Simulation summary

Q: What does r2SCAN give for calcite-type gallium borate ((0001) biaxial strain, ε = -1.2%)?
A: The strain along the (0001) plane normal is 0.963 %.

In the lab, ZnCdSe2 (alloy, F-43m) shows a band gap of 2.1 eV (experimental value quoted from Adachi's 2009 compilation).
Q: What does TPSS give for ZnCdSe₂ in P3m1, #156?
A: The computed energy gap is 0.98 eV.